Within revPBE, the (11$\bar{2}$0) face of FeCo$_2$ (P$\bar{3}$m1) (film 6.2 angstroms in thickness) is found to have a total magnetic moment per atom of 2.0 μB per atom. Within PBE+U, VO$_2$ (vanadium(IV) oxide) (Pnma) is found to have a total magnetic moment per atom of 0.3 μB per atom. A (0001) film of Co (cobalt metal) (roughly 10 Å in thickness, outermost Co sites occupied by Pd) was studied in LDA, where its total magnetic moment per atom equals 1.1 μB per atom. Fe4SeTe3 (Fmm2) was studied in GGA-PBE, where its total magnetic moment per atom equals 1.0 μB per atom. Within HSEsol, La$_4$CuNiO$_8$ (Cmmm) is found to have a total magnetic moment per atom of 0.1 μB per atom. The (010) face of Ir$_5$CoAl$_6$ (Cmmm) (film 19.1 angstroms in thickness) was studied in r²SCAN, where its total magnetic moment per atom equals 0.1 μB per atom. CrOCl (chromium(III) oxide chloride) (Pmmn) was studied in GGA-PBE, where its total magnetic moment per atom equals 1.0 μB per atom. Fe$_2$CoNi$_2$ (Imm2) was studied in GGA-PBEsol, where its total magnetic moment per atom equals 1.6 μB per atom. Within optB88-vdW, a sheet of FeBiSbTe$_4$ (R3m) (2-layer-thick film) is found to have a total magnetic moment per atom of 0.6 μB per atom. Within LDA, Li2CuO2 (Immm) is found to have a total magnetic moment per atom of 0.2 μB per atom. In experiments on Li2CuO2 (Immm), the saturation moment per atom is 0.198 μB (single crystal, in a saturating field, 1.45 K, pulsed-field magnetization to 60 T). Within GGA-PBEsol, the (0001) face of hexagonal close-packed nickel (film 12.3 angstroms in thickness) is found to have a total magnetic moment per atom of 0.6 μB per atom. Within GGA-PBEsol, the (001) surface of FeNi2 (P2/m) (18.1 Å film) is found to have a total magnetic moment per atom of 1.3 μB per atom.